Computed values

orthorhombic Y6Ni2Rh (space group Immm), (100) surface, ISPIN = 1 by DFT (r2SCAN) => surface energy per unit area 1.19 J m⁻²
V9Fe3Ga4 (space group Pm) by DFT (r2SCAN) (remark: the magnetic order is undecided) => maximum magnetic moment on an individual atom 2.14 μB, magnetization 0.07 T, unsigned degree of spin polarisation at EF 31 %
half-Heusler NbRuSb (space group F-43m) by DFT (r2SCAN) => modulus of rigidity 73 GPa, tensile modulus 194 GPa
sulvanite Cu3VS4 (space group P-43m) by r2SCANh => computed band gap Eg 1.86 eV; vs lab value: band gap 1.55 eV (powder, optical spectroscopy)
monoclinic Li2ZnGeO4 (space group Pc), (010) surface by DFT (r2SCAN) => ionization potential 6.45 eV
orthorhombic Th4Ni2C5 (space group Pmmm) by r2SCAN, harmonic => lowest Γ-point optical phonon frequency (r2SCAN, negative if imaginary) -246 1/cm, highest zone-centre mode frequency from r²SCAN, neglecting LO–TO splitting 1021 1/cm, lowest r2SCAN phonon frequency at zone-boundary points q = G/2 (negative if imaginary) -270 1/cm, max. imag. phonon freq. (r2SCAN, listed as negative, 0 if none) -270 1/cm, ω_max (r2SCAN) 1027 1/cm
hexagonal Al (space group P6/mmm) by DFT (r2SCAN) => incompressibility 56 GPa; vs lab value: Al (Fm-3m): bulk modulus 72 GPa (approximate value)
beta-Ga2Se3 by HSEsol => formation energy -0.70 eV/atom; vs lab value: Ga2Se3 (phase not stated): formation enthalpy -406 kJ/mol (298 K, emf cell)
YCrTeO6 (space group P-31c), start: r²SCAN by G₀W₀@r2SCAN => G0W0 quasiparticle band gap (r2SCAN starting point) 4.33 eV, minimum spin-conserving direct band gap (r2SCAN+G0W0) 4.41 eV, CBM spin splitting (G0W0, r²SCAN starting point) 0.00 eV, energy separation between the spin-up and spin-down valence band maxima in single-shot GW starting from r2SCAN 0.00 eV
Er3Fe2Si3 (space group Cmcm), (010) surface, no spin by DFT (PBEsol) => surface energy per unit area 1.24 J m⁻²
MnCoSi2 (space group P21), (101) surface by DFT (r2SCAN) => E_vac − EF 4.80 eV
CaPdSb (space group Pnma) by r2SCAN+rVV10 => calculated density 6.65 g/cm3, energy above the lowest-energy combination of other phases -58 meV/atom, crystal binding energy relative to isolated atoms 4.17 eV/atom, Fermi-level density of states 0.44 per eV per atom
hexagonal ScCuSi (space group P-62m), (11-21) surface by DFT (r2SCAN) => surface energy per unit area 1.61 J m⁻²
tetragonal La2MoO6 (space group I-42m) by hybrid DFT (HSE06) => computed smallest valence-to-conduction band separation at the same k-point 5.15 eV; vs lab value: band gap 3.65 eV (powder, absorption edge from reflection spectrum)
orthorhombic FeGaGe (space group Fddd), (111) surface by DFT (r2SCAN) => surface energy per unit area 1.08 J m⁻²
orthorhombic CeCrN2 (space group Pnma), (103) surface by DFT (PBEsol) => E_vac − EF 3.30 eV
cubic Pd7Zn (space group Fm-3m) by revTPSS => calculated density 11.72 g/cm3, Fermi-level density of states 1.62 per eV per atom
orthorhombic Mn5Fe (space group Cmmm) by DFT (r2SCAN) => net magnetization 0.00 μ_B/atom
tetragonal Cu2BeSnSe4 (space group I-4) by DFT (r2SCAN) => calculated density 5.49 g/cm3, energy above the lowest-energy combination of other phases 19 meV/atom
trigonal IrVI6 (space group P-31m) by r2SCAN+D4 => formation energy -0.43 eV/atom
rhombohedral Sc3Fe7B2 (space group R-3m) by DFT (r2SCAN) => average volume per atom 12.7 Å³/atom
trigonal Al2As2Te5 (space group P-3m1) by vdW-DF-cx => average volume per atom 26.3 Å³/atom
Fe5Ni2 (space group C2/m), double counting: fixed, bands: r2scan, kelvin: 600 by r2SCAN+DMFT at 600 K with a fixed double counting => magnetic-ion contribution to the states at the poorer edge of the DMFT gap (0 if there is no gap or a wide band sets it) 0.00 %, mean long-time local moment on iron in dynamical mean-field theory 1.93 μB
Li2NbO3 (space group Immm) by derived from ABINIT (r2SCAN) and from the RPA on the volume (on r2SCAN's orbitals) => contraction due to the RPA correction -0.1 %
La3MoO6 (space group R-3) by r2SCAN+U => average volume per atom 16.5 Å³/atom
trigonal SrCa2P2 (space group P-3m1) by AFQMC on cohesion (against r2SCAN+rVV10) => ΔE_coh (AFQMC − DFT) -0.31 eV/atom
trigonal BaLa2Co (space group P-3m1) by DFT (r2SCAN) (remark: not an altermagnet) => current spin polarization P (maximized over direction) 0.00 %, maximum altermagnetic spin splitting 0.00 eV, average AM spin splitting 0.000 eV
Fe2P3O10 (space group P21/m) by r2SCAN+U => incompressibility 111 GPa
orthorhombic Ca3SiBr2 (space group Immm) by DFT (r2SCAN) => incompressibility 30 GPa
CsY2CuS4 (space group Cmcm) by DFT (r2SCAN) => calculated density 4.29 g/cm3, energy above the lowest-energy combination of other phases -7 meV/atom, crystal binding energy relative to isolated atoms 4.98 eV/atom
Mn2O(PO4) (space group C2/c) by PBEsol+DMFT at 600 K, paramagnetic => largest instantaneous local magnetic moment along one axis from DMFT 4.85 μB, maximum persistent local moment μ_loc (one Cartesian component, paramagnetic DMFT) 4.84 μB, DMFT band gap in the paramagnetic phase 2.55 eV
cubic TlUO3 (space group Pm-3m) by DFT (r2SCAN) => average volume per atom 16.2 Å³/atom